Calculated properties

Task: estimate the r2SCAN meta-GGA result for Y4InGa12 (Im-3m, #229).
Answer: incompressibility 73 GPa

Q: What does r2SCAN+rVV10 give for MgCdTe2 (R3m)?
A: The incompressibility is 40 GPa.

Experiment gives Al2O3 (phase not stated) a bulk modulus of 252.1 GPa (adiabatic, ultrasonic).
Task: estimate the r2SCAN meta-GGA result for Al2O3 (C2/m, #12).
Answer: incompressibility 143 GPa

Q: What does r2SCAN meta-GGA give for TaCrP (Pnma, #62)?
A: The incompressibility is 234 GPa.

As measured, SrSm2Al2O7 (I4/mmm) has a bulk modulus of 159.8 GPa (polycrystal, sound velocity).
Task: estimate the r2SCAN meta-GGA result for SrSm2Al2O7 (I4/mmm, #139).
Answer: incompressibility 189 GPa

Task: estimate the r2SCAN meta-GGA result for SrAu10Al2 (Fmmm).
Answer: incompressibility 103 GPa

Q: What does r2SCAN meta-GGA give for La2Fe5B4 (Fmmm, #69)?
A: The incompressibility is 141 GPa.

Q: What does r2SCAN+rVV10 give for Ba3ScAs3 (P21/c, #14)?
A: The incompressibility is 35 GPa.

As measured, Sm2Zr2O7 (Fd-3m) has a bulk modulus of 173 GPa (ultrasonic pulse-echo).
Task: estimate the r2SCAN meta-GGA result for pyrochlore Sm2Zr2O7.
Answer: incompressibility 178 GPa

Task: estimate the r2SCAN meta-GGA result for CaBiTeO6 (P-31c).
Answer: incompressibility 92 GPa

Q: What does r2SCAN meta-GGA give for Zr9Al4O3 (P63/mmc, #194)?
A: The incompressibility is 139 GPa.

Q: What does r2SCAN meta-GGA give for NbVMn (Imma, #74)?
A: The incompressibility is 163 GPa.